Crystal, Space group, System, measured, Functional, Remark, Result
Ti2Mo2C3, C2/m, -, -, r2SCAN, -, bulk modulus 238 GPa
NaAgSbAs, Pna21, -, -, HSE06, -, calculated lowest direct bandgap 1.09 eV; volumetric mass density 5.38 g/cc; decomposition energy (negative if stable) 33 meV/atom
Y5In2O2, Imma, (001) surface, -, r2SCAN, -, work function Φ 3.17 eV
Sr3La2Al2O7(O2)2, C2/c, -, -, HSE06, -, "wavenumber of the most intense Raman band calculated with HSE06 961 1/cm; Raman scattering efficiency of the strongest peak above 50 cm⁻¹ (HSE06) 58.7 10⁻⁹ per cm and steradian; total Raman scattering efficiency above 50 cm⁻¹ (HSE06, LO modes excluded) 213.1 10⁻⁹ per cm and steradian; strongest-peak-to-total Raman area ratio A_peak/A_total (HSE06) 28 %; HSE06 maximum zone-center phonon frequency without the non-analytical term correction 961 1/cm"
Os4Ga2Al2Ge3, P-4c2, (102) surface, -, r2SCAN, may be polar, surface formation energy 2.08 J/m2
Cs4SCl2, Cmmm, -, -, r2SCAN+rVV10, -, bulk modulus 8 GPa
Ni5Si3, Amm2, -, -, r2SCAN, -, heat of formation -0.40 eV atom⁻¹
BaLaHfIrS6, P21, -, -, HSEsol, -, magnetic moment 0.00 μB per atom
CaPtO3, Cmcm, -, "Grüneisen parameter 1.16 (291 K, expansion and compression by neutron powder diffraction)", "r2SCAN, quasi-harmonic to first order", -, mean linear thermal expansion coefficient at 300 K from r2SCAN 7.4 ppm/K; r²SCAN mean coefficient of linear thermal expansion (CLTE) between 300 and 1000 K 8.9 ppm/K; average Grüneisen parameter at 300 K (r2SCAN) 1.32; thermal pressure coefficient αK_T at 300 K calculated with r²SCAN 3.61 MPa/K
RuOs3Ge4, R3, -, -, r2SCAN+rVV10, -, volumetric mass density 13.80 g/cc; decomposition energy (negative if stable) 151 meV/atom; energy of cohesion 6.08 eV atom⁻¹
BN, P63/mmc, -, -, r2SCAN+rVV10, -, magnetic moment 0.00 μB per atom
B4 MgO, -, -, MgO (Fm-3m): band gap 7.8 eV (direct), HSE06, -, calculated lowest direct bandgap 5.15 eV